1. Ge<sub>6</sub>SSe<sub>3</sub>Te<sub>2</sub> in P1, substitutional Bi impurity at the Te site (Bi<sub>Te</sub>) (site 2 of 2), site fraction 1/8: DFT (LDA) (remark: doubtful: it includes the strain energy of another functional's geometry) substitution energy 1.1 eV
2. MnFe<sub>9</sub>Co<sub>2</sub> in P4/mmm, neutral Mn on the Fe site (Mn<sub>Fe</sub>) (site 4 of 4), 24 atoms per supercell, pure elements as reference: SevenNet-0 (machine-learned potential) formation energy 0.1 eV
3. NiWO4 in P2/c, Ru substituting for Ni, 1 in 4: r2SCAN+rVV10 (remark: not the ground state) calculated widest gap near the Fermi level 1.000 eV, calculated gap between filled and empty levels 0.219 eV [observed: NiWO4 (P2/c): optical gap = 3.0 eV (from a Tauc plot that assumes an indirect gap, at room temperature, by optical absorption, on a platelet of compacted powder)]
4. InGa<sub>2</sub>Te<sub>3</sub> in Cm: HSE06+D3(BJ) calculated band gap 1.5 eV
5. TiNbCo4Al2 in P-4m2, Ta substituting for Ti, 1 in 4: vdW-DF (remark: doubtful: it includes the strain energy of another functional's geometry) substitution energy 0.7 eV
6. RuPdGa<sub>2</sub>, (110) film, slab thickness of about 9 Å: DFT-PBEsol work function 4.9 eV
7. SrCu<sub>2</sub>Si<sub>2</sub> in I4/mmm: DFT-r2SCAN density of states within about 0.4 eV of the Fermi level 0.319 states/eV per atom
8. YTiNbIr<sub>2</sub> (1 0 0) in I-4m2, 8.6 Å thick film: DFT-HSE06 calculated band gap 0.0 eV